DFT results

AgTiGe2 (space group P4/nmm); PET-MAD-S 1.6 (machine-learned potential); average volume per atom 16.6 Å³/atom
K2SrPbI6 (space group Fm-3m); DFT-HSE06; average volume per atom 52.0 Å³/atom
Ir4La2GeSi3 (space group P-4m2), -1.2% biaxial strain parallel to (001); N12; average volume per atom 17.1 Å³/atom
Pd4NiRu (space group Amm2); DFT-PBEsol; average volume per atom 13.8 Å³/atom
InPd2Te (space group P-6m2); BLYP; average volume per atom 23.1 Å³/atom
BaGe3Te4 (space group Pm); DFT-PBEsol; average volume per atom 30.0 Å³/atom
CaC2-III (space group C2/m); PET-OMAD-S (machine-learned potential); average volume per atom 15.7 Å³/atom [lab value: CaC2 (P-1): volume 16.32 Å³/atom (diffraction)]
Cd4MgHgSe4Te2 (space group Pmm2), at 3 GPa; DFT-PBEsol; average volume per atom 28.3 Å³/atom
Al4Ni2PtIr (space group I4mm), [110] axis strained uniaxially by -1.5%; DFT-PBEsol; average volume per atom 12.9 Å³/atom
CoPSe (space group P21/c), +1.2% biaxial strain parallel to (100); DFT-r2SCAN; average volume per atom 15.1 Å³/atom
CdPbSe2 (space group P63mc), [11-20] axis strained uniaxially by -4.5%; DFT (LDA); average volume per atom 28.4 Å³/atom
YB6 (space group Pm-3m), +2% uniaxial strain along [111]; PET-MAD-S 1.6 (machine-learned potential); average volume per atom 9.7 Å³/atom